{"compound": "Ba8F23Li6Mg2N", "space_group": "Imm2", "method": "DFT-r2SCAN", "volume per atom [Å³/atom]": 13.2}
{"compound": "CsN35Si14Ta14", "space_group": "P-3", "method": "DFT-r2SCAN", "volume per atom [Å³/atom]": 13.0}
{"compound": "KBaSrLaTi4O12", "space_group": "Pmm2", "method": "DFT-HSE06", "volume per atom [Å³/atom]": 12.1}
{"compound": "GeIn4Te4", "space_group": "P-3m1", "method": "r2SCAN+rVV10", "volume per atom [Å³/atom]": 34.2}
{"compound": "La", "space_group": "I-43m", "method": "r2SCAN+rVV10", "volume per atom [Å³/atom]": 35.3, "experiment": "La (Fm-3m): volume = 37.13 Å³/atom (diffraction)"}
{"compound": "Cs2Cu3Se4", "space_group": "Fmmm", "method": "DFT-r2SCAN", "volume per atom [Å³/atom]": 29.2}
{"compound": "CuO6TeTi", "space_group": "C2", "method": "DFT-r2SCAN", "volume per atom [Å³/atom]": 11.2}
{"compound": "ScPtGa2", "space_group": "Cmcm", "method": "DFT-r2SCAN", "volume per atom [Å³/atom]": 16.9}
{"compound": "Te5Tl3Zr4", "space_group": "P-6m2", "system": "spin polarization neglected", "method": "r2SCAN+rVV10", "volume per atom [Å³/atom]": 26.9}
{"compound": "Li7MgScHf6N12", "space_group": "C2", "method": "DFT-r2SCAN", "volume per atom [Å³/atom]": 10.5}
{"compound": "F4GeSn", "space_group": "Aem2", "method": "r2SCAN+rVV10", "volume per atom [Å³/atom]": 16.1}
{"compound": "As3Li7Na2", "space_group": "P-3m1", "method": "optB86b-vdW", "volume per atom [Å³/atom]": 15.7}